When F2 Xe1 (Fm-3m, #225) is calculated with r2SCAN+D3(BJ) (remark: doubtful), the volume is 19.9 Å³ per atom.
We ran DFT (r2SCAN) on Mg1 Pd2 Zr1 (P63/mmc, #194) and found that its volume is 17.9 Å³ per atom.
When Gd2 O7 Si2 (C2/m, #12) is calculated with DFT-PBEsol, the lowest optical phonon at the zone centre (negative if imaginary) is 75.61 cm⁻¹.
We ran PET-OMat-S (machine-learned potential) on Co4 Ni3 Pd2 Pt1 (P4mm, #99) (under 20 GPa pressure) and found that its volume is 11.2 Å³ per atom.
We ran hybrid DFT (HSE06) on Ag4InSn2Sb (I4/mmm) and found that its energy of formation is 0.22 eV per atom.
We ran PBEsol+SOC on Co2 Cu3 Mo1 (P-6m2, #187) and found that its net moment is 0.56 μB per atom.
We ran DFT (r2SCAN) on La4AuAg2Ga (R-3m) and found that its density of states within about 0.2 eV of the Fermi level is 0.806 states/eV per atom.
When CO2 (Cmce) is calculated with evGW0@r2SCAN, the calculated band gap is 10.92 eV.
We ran optB88-vdW on Ba1 Ir1 K2 O4 (I-4m2, #119) and found that its mean electron mass is 2.52 electron masses.
We ran DFT-PBEsol on Ti2V3Mo (R-3m) and found that its lowest optical phonon at the zone centre (negative if imaginary) is 152.6 cm⁻¹.
We ran B3LYP on ordered Cd0.5Hg0.5S0.5Se0.5 (Ima2, #46) (+3% biaxial strain parallel to (001)) and found that its calculated smallest direct gap is 1.007 eV.
When C7 Cl5 N1 (Pc, #7) is calculated with GW (G₀W₀@r2SCAN), the calculated band gap is 5.45 eV.
We ran hybrid DFT (HSE06) on Ba2PbMoO6 (I4/m) and found that its density is 7.031 g/cm³, its mean distance to the nearest neighbour is 2.132 Å, its lattice constant a is 6.029 Å, its lattice constant c is 8.756 Å and its mean distance from the Pb site to its 6 nearest neighbours is 2.474 Å.
We ran r2SCAN+D3(BJ) on Ag3 Bi1 Se4 (I-42m, #121) and found that its energy of formation is -0.07 eV per atom.
When C2 Cu1 N3 (Cmcm, #63) is calculated with DFT (LDA), the energy of formation is 0.27 eV per atom.
We ran optB88-vdW on C7H5I2NO2 (P-1, #2) and found that its calculated band gap is 2.56 eV.
We ran rev-vdW-DF2 on As1 I1 Te1 (C2/m, #12) and found that its lowest optical phonon at the zone centre (negative if imaginary) is 42.71 cm⁻¹.
We ran DFT-PBEsol on Co4 Ni1 Ru1 (C2/m, #12) and found that its lowest optical phonon at the zone centre (negative if imaginary) is -88.04 cm⁻¹.
We ran hybrid DFT (HSE06) on Fe5 Si1 (P4/mmm, #123) and found that its net moment is 2.29 μB per atom.
We ran QSGW on Cu1 N2 P1 (I-42d, #122) (+1.6% biaxial strain parallel to (100)) and found that its calculated smallest direct gap is 4.272 eV.
We ran HSE06+D3(BJ) on δ-GaSe (P63mc) and found that its calculated smallest direct gap is 1.853 eV. Measurements on GaSe (P63mc) find a band gap of 3.5 eV (film, 1 layer, 77 K, scanning tunnelling spectroscopy).
When ordered Mg0.25Zn0.75HfN2 (C2, #5) is calculated with revTPSS, the hole mass (harmonic mean over directions) is 1.760 m_e.
When Ta3 W1 (Immm, #71) is calculated with DFT-PBEsol, the bulk modulus is 231 GPa.
We ran DFT (LDA) on spinel CuCr2Te4 (ferromagnetic alignment) and found that its net moment is 0.74 μB per atom. Measurements on CuCr2Te4 (normal spinel, Fd-3m) find a saturation moment per atom of 0.704 μB.
When Cr3 Te4 (R-3, #148) is calculated with DFT (r2SCAN) (remark: without LO-TO splitting), the top optical phonon is 308 cm⁻¹.
When Pb3 S2 Sn3 Te4 (Pm, #6) (uniaxial strain ε = +0.5% along [100]) is calculated with hybrid DFT (HSE06), the lattice constant a is 7.706 Å, the lattice constant b is 4.411 Å, the lattice constant c is 11.03 Å, the density is 6.879 g/cm³, the mean distance to the nearest neighbour is 2.908 Å and the shortest distance from Sn to its first shell of neighbours is 2.677 Å.
We ran evGW0@PBEsol on Cs2 Hg2 S3 (C2/m, #12) and found that its calculated band gap is 1.57 eV.
When Ge1 Rh4 Ti1 Zn2 (P4/mmm, #123) (-2% biaxial strain parallel to (001)) is calculated with r2SCAN+SOC, the density of states within about 0.2 eV of the Fermi level is 0.230 states/eV per atom.
We ran DFT-PBEsol on As1 Ir1 Zr1 (P4/nmm, #129) and found that its density of states within about 0.4 eV of the Fermi level is 0.628 states/eV per atom and its energy relative to the F-43m order is 426.9 meV/atom.
We ran DFT (r2SCAN) on Cd1 Ge1 N2 (I-42d, #122) and found that its volume is 13.1 Å³ per atom.
When C6HI2N3O6 (C2, #5) is calculated with rMGGAC (remark: doubtful), the hole mass (harmonic mean over directions) is 3.352 m_e.
When ordered GaTa0.25Nb0.75O4 (C2, #5) is calculated with hybrid DFT (HSE06), the calculated band gap is 4.82 eV.